Simulation summary

Zn8NbZr2Hf (Cm), neutral Zn vacancy (site 3 of 4), supercell size: 36 atoms, reference: pure elements by GGA-PBEsol → defect formation energy 2.06 eV
SnLa2O5 (Pbam), (010) slab, film 9.7 angstroms in thickness by GGA-PBEsol → CBM depth below vacuum 2.06 eV
Pt3SnZrSe10 (P3m1), As substitutional on Se (site 7 of 10), site fraction 1/30 by r2SCAN+D3(BJ) → ΔE_sub 0.51 eV
MoV11 (Immm), (001) slab, film 19.0 angstroms in thickness by HSE06 hybrid DFT → near-Fermi-level density of states (DOS, window half-width ≈ 0.2 eV) 1.093 states/eV per atom
Cu2GeSeTe2 (Imm2) by r2SCAN meta-GGA → lattice parameter along the a axis 4.237 Å, lattice parameter b 12.42 Å, unit cell dimension c 5.707 Å, crystal density 5.905 g/cm³, nearest-neighbor distance averaged over all atoms 2.474 Å, shortest interatomic contact 2.403 Å
Ba2PN3 (P-1), (001) slab, film 12.5 angstroms in thickness by r2SCAN meta-GGA → surface energy 0.86 J/m^2
Gd2OS2 (P21/c), (110) surface, 10.6 Å film by HISS → magnetization M 2.80 μB per atom
CaScCuS2Te (Cmcm) by r2SCAN meta-GGA → computed largest energy gap near the Fermi level 0.341 eV, computed ε(lowest unoccupied) − ε(highest occupied) 0.341 eV
NaSe2 (I-42d), Mg substitutional on Na (site 1 of 2), site fraction 1/16 by PET-OMat-S+D3(BJ) (machine-learned potential) → ΔE_sub -0.37 eV
Pd4Ba8Te3S (C2/m) by HSE06 hybrid DFT → mean S–neighbor distance (6 nearest neighbors) 3.326 Å, mean Te–neighbor distance (6 nearest neighbors) 3.405 Å
Pt7MnGe2 (I4/mmm) by GGA-PBEsol → computed energy gap 0.00 eV
inverse trirutile V2WO6 by DFT-LDA → near-Fermi-level density of states (DOS, window half-width ≈ 0.4 eV) 0.613 states/eV per atom, spin polarization near the Fermi level 52.21 %, largest on-site spin moment 1.618 μ_B; vs expt.: ordered moment = 0.9 μB (for V, neutron powder diffraction)